DFT results

DFT-r2SCAN gives AlAs (space group Pa-3) (lattice fixed to that of GaAs) an average nearest-neighbour interatomic distance of 2.407 Å and a mean bond length between the Al site and its 4 nearest neighbours of 2.486 Å. MACE-MPA-0 (machine-learned potential) predicts that Sc3In3BN7 (space group R3m) has a mean atomic volume of 11.4 Å^3/atom. vdW-DF2 predicts that YPt2Sn (space group Fm-3m) has a DOS within ~0.2 eV of EF of 0.507 states/eV per atom and an average Fermi velocity of 6.927 10⁵ m/s. DFT-PBEsol predicts that 3R-LaCuO2 (uniaxial strain ε = +2% along [11-20]) has a mean atomic volume of 17.8 Å^3/atom. When unstrained LaCuO2 (R-3m) is measured, the volume is 18.10 Å³/atom (diffraction). DFT-HSE06 gives Ga3PAs2 (space group I4/mmm) (lattice fixed to that of In3PAs2) a DOS within ~0.2 eV of EF of 0.447 states/eV per atom. DFT-r2SCAN gives Hf2MoPd (space group P4/mmm) a mean atomic volume of 18.1 Å^3/atom. DFT-HSE06 gives Zn5Se4Te (space group I-4m2) (biaxial ε∥ = +1%, (100) plane) a frequency of the lowest Γ-point optical mode (negative values denote imaginary frequencies) of 48.30 1/cm. MS-B86bl predicts that β-cristobalite SiO2 (space group I-42d) ([110]–[001] shear strain: +1.2%) has a calculated direct gap Eg,dir of 6.409 eV. Experiment gives unstrained SiO2 (P42/mnm) an optical gap of 8.75 eV (single crystal, 290 K, optical absorption threshold). DFT-HSE06 gives 4H-SiC (space group P63mc) (at 10 GPa) a calculated E_gap of 3.19 eV. Experimentally, SiC (4H, P63mc) at ambient pressure has a band gap of 3.23 eV (300 K). DFT-PBEsol gives MgZnCdGe3As6 (space group P1) a bulk modulus B of 60 GPa. DFT-HSE06 gives Ba4Cd4SiGe3 (space group I4mm) a calculated E_gap of 0.00 eV. DFT-HSE06 predicts that Ti4IrZn (space group P4/mmm) has a mean atomic volume of 15.7 Å^3/atom. DFT-HSE06 predicts that Ba2HFCl2 (space group P-4m2) has a calculated E_gap of 5.08 eV. DFT (LDA) predicts that cubic K2LiAlH6 has an εs of 8.5. M08-SO predicts that Cs2RbAlCl6 (space group Fm-3m) has a calculated E_gap of 8.11 eV. r2SCAN+D3(BJ) gives HfZrS4 (space group P2/m) a mean atomic volume of 22.4 Å^3/atom. DFT-r2SCAN predicts that Mg5CdPt4Au2 (space group I4/mmm) has a DOS within ~0.4 eV of EF of 0.243 states/eV per atom, a frequency of the highest optical mode at Γ in the computed cell of 315.0 1/cm and a mixing energy relative to Mg3Pt2Au and Cd3Pt2Au in the P4/mmm structure of 5.979 meV/atom. r2SCAN+SOC gives Rh3Zn2Sb (space group P-3m1) a calculated E_gap of 0.00 eV. PET-MAD-S 1.6 (machine-learned potential) gives Hf2PbC (space group P63/mmc) a frequency of the lowest Γ-point optical mode (negative values denote imaginary frequencies) of 44.84 1/cm. DFT-PBEsol gives SnSiO4 (space group Cmmm) ([001]–[010] shear strain: +3%) (remark: without LO-TO splitting) an ω_max(Γ) of 827 1/cm. SevenNet-l3i5 (machine-learned potential) predicts that SrZn2Bi2 (space group C2/m) has a frequency of the highest optical mode at Γ in the computed cell of 121.3 1/cm. r2SCAN+SOC predicts that AlInGa2As3Sb (space group Amm2) (+4.5% biaxial strain in the (001) plane) has an E_strain of 28.77 meV/atom and a ⟨σ∥⟩ (tension positive) of 3.768 GPa. DFT-HSE06 predicts that K2SrSnTe4 (space group I-42m) (+1.5% uniaxial strain along [100]) has a calculated direct gap Eg,dir of 1.771 eV. PET-MAD-S 1.6 (machine-learned potential) predicts that ZrMoN (space group P4/nmm) has a formation energy of -1.31 eV/atom.